Calculated properties

cubic HfFeCoGa [F4̄3m, cubic], tin-on-gallium substitution (Sn_Ga), substitution level 1/8 by DFT-r2SCAN => lattice parameter along the a axis 5.987 Å, ⟨d⟩ from the doped site to its 8 NNs 2.625 Å, relative variation of the volume per atom 1.440 %
chalcopyrite CuBSe₂, iodine-on-selenium substitution (I_Se), substitution level 1/16 by DFT-r2SCAN => lattice parameter along the a axis 5.309 Å, unit-cell edge length c 9.827 Å, ⟨d⟩ from the doped site to its 2 NNs 2.463 Å, relative variation of the volume per atom 2.358 %
hexagonal Mo₂Ru₃Ni [P6̄m2, hexagonal] by DFT-PBEsol => lattice parameter along the a axis 2.722 Å, unit-cell edge length c 12.73 Å, crystal density 11.26 g/cm³, mean distance to the closest neighbouring atom 2.615 Å, closest atom–atom distance 2.562 Å
rhombohedral RbDyO₂ [R3̄m, rhombohedral] by DFT-PBEsol => lattice parameter along the a axis 3.461 Å, unit-cell edge length c 19.32 Å; vs expt.: a = 3.48, c = 19.4 Å (diffraction)
Sc3AsTe3 [P21/m], Se substituting for As, 1 in 4 by DFT-r2SCAN => lattice parameter along the a axis 8.195 Å, b 4.039 Å, unit-cell edge length c 11.46 Å, ⟨d⟩ from the doped site to its 6 NNs 2.844 Å, relative variation of the volume per atom 0.075 %
monoclinic YPdGe₂ [C2/m, monoclinic], gold-on-palladium substitution (Au_Pd), substitution level 1/8 by DFT-r2SCAN (remark: doubtful: the cells may differ in a second way, such as a distortion that only some of them made, so their differences needn't come from the stated change) => lattice parameter along the a axis 17.22 Å, b 8.712 Å, unit-cell edge length c 4.286 Å, relative variation of the volume per atom 0.815 %
tetragonal U₂PtC₂ [I4/mmm, tetragonal], strontium-on-uranium substitution (Sr_U), substitution level 1/10 by DFT-PBEsol => lattice parameter along the a axis 3.495 Å, unit-cell edge length c 12.45 Å, ⟨d⟩ from the doped site to its 5 NNs 2.665 Å, relative variation of the volume per atom 1.431 %
tetragonal aluminum (Al) [I4/mmm, tetragonal] by DFT-r2SCAN => lattice parameter along the a axis 2.824 Å, unit-cell edge length c 3.991 Å
montroydite (mercuric oxide), bismuth-on-mercury substitution (Bi_Hg), Bi doping level: 6.25% by r2SCAN+D3(BJ) => lattice parameter along the a axis 6.777 Å, unit-cell edge length c 3.525 Å, ⟨d⟩ from the doped site to its 2 NNs 2.273 Å, relative variation of the volume per atom -0.250 %
Ca2BiSbO6 [R3] by DFT-r2SCAN => lattice parameter along the a axis 5.733 Å, unit-cell edge length c 14.98 Å
tetragonal InGa₂As₃ [P4̄m2, tetragonal], beryllium-on-gallium substitution (Be_Ga) (site 2 of 3), substitution level 1/8 by DFT-r2SCAN => lattice parameter along the a axis 4.067 Å, unit-cell edge length c 17.43 Å, ⟨d⟩ from the doped site to its 4 NNs 2.303 Å, relative variation of the volume per atom -2.246 %
VPt₃S₂Se₆, phosphorus-on-sulfur substitution (P_S) (next to 3 Pt) in a sheet, substitution level 1/6 by DFT-r2SCAN => lattice parameter along the a axis 3.625 Å, b 12.28 Å, distance between the outermost atomic planes 3.146 Å, ⟨d⟩ from the doped site to its 3 NNs 2.335 Å, relative variation of the area per atom 0.534 %
trigonal In₂Al₂As₃Sb [P3m1, trigonal], bismuth-on-antimony substitution (Bi_Sb), substitution level 1/4 by DFT-r2SCAN => lattice parameter along the a axis 4.252 Å, unit-cell edge length c 13.99 Å, ⟨d⟩ from the doped site to its 4 NNs 2.730 Å, relative variation of the volume per atom 0.556 %
RuO2 [P42/mnm], P substituting for Ru, 1 in 8 by DFT-r2SCAN => lattice parameter along the a axis 4.454 Å, unit-cell edge length c 3.034 Å, ⟨d⟩ from the doped site to its 6 NNs 1.743 Å, relative variation of the volume per atom -3.467 %
cubic MnFe2Si [Fm-3m, no. 225], yttrium-on-manganese substitution, 1/8 substitution by DFT-r2SCAN => lattice parameter along the a axis 5.639 Å, ⟨d⟩ from the doped site to its 8 NNs 2.560 Å, relative variation of the volume per atom 5.037 %
rhombohedral CaFe₂BiO₆ [R3, rhombohedral], ruthenium-on-iron substitution (Ru_Fe) (site 2 of 2), substitution level 1/8 by DFT-r2SCAN => lattice parameter along the a axis 5.496 Å, unit-cell edge length c 13.48 Å, ⟨d⟩ from the doped site to its 6 NNs 1.952 Å, relative variation of the volume per atom 2.288 %
rhombohedral Cs₂Rb₂ZnBi₂ [R3̄m, rhombohedral] by DFT-HSE06 => lattice parameter along the a axis 11.20 Å, b 6.466 Å, unit-cell edge length c 11.10 Å, crystal density 4.036 g/cm³, mean distance to the closest neighbouring atom 3.350 Å, Zn–neighbour distance averaged over the 2 closest atoms 2.573 Å
Ti3AlN2 [P63/mmc], Mo substituting for Ti (6-fold site), 1 in 24 by DFT-r2SCAN => lattice parameter along the a axis 2.985 Å, unit-cell edge length c 18.48 Å, ⟨d⟩ from the doped site to its 6 NNs 2.168 Å, relative variation of the volume per atom 0.293 %
trigonal Ga₂AlN₂P [P3m1, trigonal], iron-on-gallium substitution (Fe_Ga) (next to 4 N), substitution level 1/8 by DFT-PBEsol => lattice parameter along the a axis 3.331 Å, unit-cell edge length c 8.508 Å, ⟨d⟩ from the doped site to its 4 NNs 2.034 Å, relative variation of the volume per atom -0.862 %
M-type gadolinium tantalate [C2/c, monoclinic], potassium-on-tantalum substitution (K_Ta), substitution level 1/8 by DFT-PBEsol => lattice parameter along the a axis 7.125 Å, b 11.13 Å, unit-cell edge length c 5.051 Å, ⟨d⟩ from the doped site to its 4 NNs 2.447 Å, relative variation of the volume per atom 1.887 %
rhombohedral Sc₂ZnO₄ [R3m, rhombohedral], nitrogen-on-oxygen substitution (N_O) (site 2 of 4), substitution level 1/16 by DFT-r2SCAN => lattice parameter along the a axis 6.232 Å, unit-cell edge length c 14.88 Å, ⟨d⟩ from the doped site to its 4 NNs 2.114 Å, relative variation of the volume per atom 0.589 %
B2 IrAl, lithium-on-aluminum substitution (Li_Al), substitution level 1/16 by DFT-r2SCAN => lattice parameter along the a axis 2.985 Å, ⟨d⟩ from the doped site to its 8 NNs 2.605 Å, relative variation of the volume per atom -0.871 %
MgTiZn2 [Fm-3m] by DFT-r2SCAN => lattice parameter along the a axis 6.332 Å, crystal density 5.309 g/cm³, mean distance to the closest neighbouring atom 2.742 Å, closest atom–atom distance 2.742 Å
monoclinic CdZn₄SeTe₄ [Cm, monoclinic], silver-on-cadmium substitution (Ag_Cd), substitution level 1/5 by DFT-r2SCAN => lattice parameter along the a axis 7.484 Å, b 21.50 Å, unit-cell edge length c 4.319 Å, ⟨d⟩ from the doped site to its 4 NNs 2.702 Å, relative variation of the volume per atom -0.493 %
tetragonal Nb₆VPd [I4/mmm, tetragonal] by DFT-r2SCAN => lattice parameter along the a axis 4.605 Å, unit-cell edge length c 12.89 Å
Lu2SiO5 [P21/c], Zn substituting for Si, 1 in 4 by DFT-r2SCAN => lattice parameter along the a axis 9.113 Å, b 6.704 Å, unit-cell edge length c 6.595 Å, ⟨d⟩ from the doped site to its 4 NNs 1.886 Å, relative variation of the volume per atom 2.025 %
cubic NbMnIrAl [F4̄3m, cubic] by DFT-PBEsol => lattice parameter along the a axis 6.056 Å, crystal density 10.98 g/cm³, mean distance to the closest neighbouring atom 2.622 Å, closest atom–atom distance 2.622 Å
6H-BaFeO₃, selenium-on-iron substitution (Se_Fe) (site 1 of 2), substitution level 1/6 by DFT-r2SCAN => lattice parameter along the a axis 5.673 Å, unit-cell edge length c 13.85 Å, ⟨d⟩ from the doped site to its 6 NNs 1.955 Å, relative variation of the volume per atom 3.105 %
orthorhombic CrPdAs [Pnma, orthorhombic] by DFT-r2SCAN => lattice parameter along the a axis 6.451 Å, b 3.783 Å, unit-cell edge length c 7.636 Å, crystal density 8.316 g/cm³, mean distance to the closest neighbouring atom 2.490 Å, closest atom–atom distance 2.432 Å
tetragonal Pd₁₂AuBi₃ [P4/mmm, tetragonal] by DFT-r2SCAN => lattice parameter along the a axis 4.064 Å, unit-cell edge length c 16.27 Å
trigonal PtCuAl [P3̄m1, trigonal] by DFT-r2SCAN => lattice parameter along the a axis 4.253 Å, unit-cell edge length c 5.219 Å, crystal density 11.60 g/cm³, mean distance to the closest neighbouring atom 2.547 Å, closest atom–atom distance 2.515 Å
tetragonal FeIr₂Pt [I4̄m2, tetragonal], cobalt-on-iron substitution (Co_Fe), substitution level 1/8 by DFT-r2SCAN => lattice parameter along the a axis 3.838 Å, unit-cell edge length c 7.625 Å, ⟨d⟩ from the doped site to its 12 NNs 2.708 Å, relative variation of the volume per atom -0.164 %